Calculated properties

1. Ge1 Si1 W1 (Cmmm), point defect Sb(Si), 1 of 12 replaced: LDA unit-cell parameter a 4.602 Å, b-axis lattice constant 8.016 Å, c-axis lattice parameter 4.602 Å, mean dopant–neighbour distance over the 10 closest atoms 2.742 Å, volumetric strain based on volume per atom 1.929 %
2. CuPt-ordered In2PAs (R3m): PBEsol unit-cell parameter a 4.222 Å, c-axis lattice parameter 20.70 Å
3. Ga3 In1 S4 (P3m1), point defect Te(S) (site 2 of 4), 1 of 16 replaced: r2SCAN+D3(BJ) unit-cell parameter a 3.675 Å, c-axis lattice parameter 15.91 Å, mean dopant–neighbour distance over the 3 closest atoms 2.601 Å, volumetric strain based on volume per atom 3.159 %
4. N4 Nb3 V1 (P6̄m2): PBEsol unit-cell parameter a 2.917 Å, c-axis lattice parameter 10.79 Å, ρ_calc 8.056 g/cm³, average nearest-neighbour interatomic distance 2.146 Å, shortest interatomic distance d_min 2.096 Å
5. Cu3 Pt1 (Pm3̄m): PBE unit-cell parameter a 3.728 Å, ρ_calc 12.37 g/cm³, average nearest-neighbour interatomic distance 2.636 Å, average distance from Pt to its 12 nearest neighbors 2.636 Å [observed: a = 3.717 Å (cubic)]
6. Al3 In1 Mg17 Sn3 (C2): PBE unit-cell parameter a 12.12 Å, b-axis lattice constant 10.78 Å, c-axis lattice parameter 8.178 Å
7. Au1 Cu1 O1 (Cmme): PBEsol unit-cell parameter a 6.065 Å, b-axis lattice constant 6.902 Å, c-axis lattice parameter 4.246 Å
8. WAlN2 (P3m1): PBEsol unit-cell parameter a 2.972 Å, c-axis lattice parameter 5.771 Å, ρ_calc 8.986 g/cm³, average nearest-neighbour interatomic distance 1.895 Å, shortest interatomic distance d_min 1.841 Å
9. Hf1 O6 Sn1 Sr2 (I4/m): PBEsol unit-cell parameter a 5.698 Å, c-axis lattice parameter 8.220 Å, ρ_calc 7.072 g/cm³, average nearest-neighbour interatomic distance 2.164 Å, average distance from Sr to its 8 nearest neighbors 2.724 Å
10. Al4 As1 P3 (R3m): PBE unit-cell parameter a 3.932 Å, c-axis lattice parameter 38.54 Å
11. rhombohedral KNbO₃, point defect Sr(K), 1 of 7 replaced: PBEsol unit-cell parameter a 5.641 Å, c-axis lattice parameter 6.909 Å, mean dopant–neighbour distance over the 12 closest atoms 2.772 Å, volumetric strain based on volume per atom -1.075 %
12. In3 Ni2 (P3̄m1), point defect Pb(In) (11-fold site), 1 of 18 replaced: PBEsol unit-cell parameter a 4.364 Å, c-axis lattice parameter 5.296 Å, mean dopant–neighbour distance over the 11 closest atoms 2.938 Å, volumetric strain based on volume per atom 0.776 %
13. Ta2TiC3 (Immm): PBE unit-cell parameter a 3.136 Å, b-axis lattice constant 4.437 Å, c-axis lattice parameter 9.407 Å, ρ_calc 11.31 g/cm³, average nearest-neighbour interatomic distance 2.205 Å, shortest interatomic distance d_min 2.202 Å
14. α-quartz GeO₂ (P3₂21): PBE unit-cell parameter a 5.086 Å, c-axis lattice parameter 5.787 Å [observed: a = 4.987, c = 5.652 Å (α-quartz type, 299 K)]
15. Ga4Al3As7 (Cm): PBEsol unit-cell parameter a 6.967 Å, b-axis lattice constant 4.022 Å, c-axis lattice parameter 23.10 Å
16. Bi2 Se3 (Pnma): PBE+D3(BJ) unit-cell parameter a 11.65 Å, b-axis lattice constant 4.119 Å, c-axis lattice parameter 11.43 Å [observed: a = 11.83, b = 4.09, c = 11.62 Å (diffraction, on the paper's own axes)]